{"formula": "tetragonal Sn8GePb7", "sg": "No. 81", "case": "-2.4% (110) biaxial strain", "xc": "PET-MAD-S 1.6 (machine-learned potential)", "atomic volume [Å^3/atom]": 36}
{"formula": "trigonal zirconium dioxide", "sg": "No. 152", "xc": "DFT-r2SCAN", "atomic volume [Å^3/atom]": 25, "measured": "ZrO2 (P21/c): volume = 11.73 Å³/atom (298 K, diffraction)"}
{"formula": "triclinic SnC2N2Se2", "sg": "No. 2", "case": "under 3 GPa", "xc": "r2SCAN+rVV10", "atomic volume [Å^3/atom]": 19}
{"formula": "tetragonal Ba2Ag4InPb3", "sg": "No. 115", "xc": "DFT-HSE06", "atomic volume [Å^3/atom]": 28}
{"formula": "tetragonal V2GaS4", "sg": "No. 141", "xc": "PET-OMat-S (machine-learned potential)", "atomic volume [Å^3/atom]": 19}
{"formula": "Eu2ZnH6", "sg": "P-3m1", "xc": "DFT-PBEsol", "atomic volume [Å^3/atom]": 10}
{"formula": "CrFCl2", "sg": "Immm", "case": "+1% biaxial strain in the (001) plane", "xc": "vdW-DF-C09", "atomic volume [Å^3/atom]": 18}
{"formula": "triclinic C12H4N2S2", "sg": "No. 2", "xc": "r2SCAN+D3(BJ)", "atomic volume [Å^3/atom]": 12, "measured": "volume = 12.47 Å³/atom (150 K, diffraction)"}
{"formula": "tetragonal Co4PtNi4", "sg": "No. 139", "xc": "SevenNet-l3i5 (machine-learned potential)", "atomic volume [Å^3/atom]": 11}
{"formula": "AlB2-type chromium diboride", "sg": "No. 191", "xc": "DFT-PBEsol", "atomic volume [Å^3/atom]": 7, "measured": "volume = 7.82 Å³/atom (diffraction)"}
{"formula": "tetragonal Nb5WCo4", "sg": "No. 123", "xc": "SOGGA", "atomic volume [Å^3/atom]": 14}
{"formula": "Lu6P2SbAs3", "sg": "Cm", "xc": "DFT-r2SCAN", "atomic volume [Å^3/atom]": 23}